DFT results

MnS2 in Fd-3m (+1.5% uniaxial strain along [111], other dimensions held) was studied in PBE, where its calculated band gap equals 0.00 eV. In experiments on unstrained MnS2 (Pa-3), the band gap is 2.0 eV (approximate value quoted from Zhou et al.). Within HSE06, HfZrS4 in P-3m1 (on the lattice of HfTiS4) is found to have a calculated band gap of 1.01 eV. HfZrO4 in P-4m2 was studied in PBE0@PBE, where its calculated band gap equals 6.99 eV. Within HSE06, Sn2SSe in Fd-3m (remark: doubtful: the step to a band edge, which was taken from another method's bands, may not hold here) is found to have a calculated band gap of 0.00 eV. Within GW (G0W0@PBE), scandium niobate in P-4m2 (on the lattice of YNbO4) is found to have a calculated band gap of 2.93 eV. Experiment gives unstrained ScNbO4 (monoclinic wolframite-type, P2/c) a band gap of 4.8 eV (powder, UV-vis diffuse reflectance). Within GW (G0W0@PBEsol), Bi2Te2Se in R-3m (-4.5% biaxial strain in the (0001) plane) is found to have a calculated band gap of 0.38 eV. In experiments on Bi2Te2Se (R-3m), the band gap is 0.3 eV (n-type). Within PBE0, Cu2WS2Se2 in Fmm2 is found to have a calculated band gap of 2.65 eV. Within LDA, V2WNb2C5 in R-3m is found to have a calculated band gap of 0.00 eV.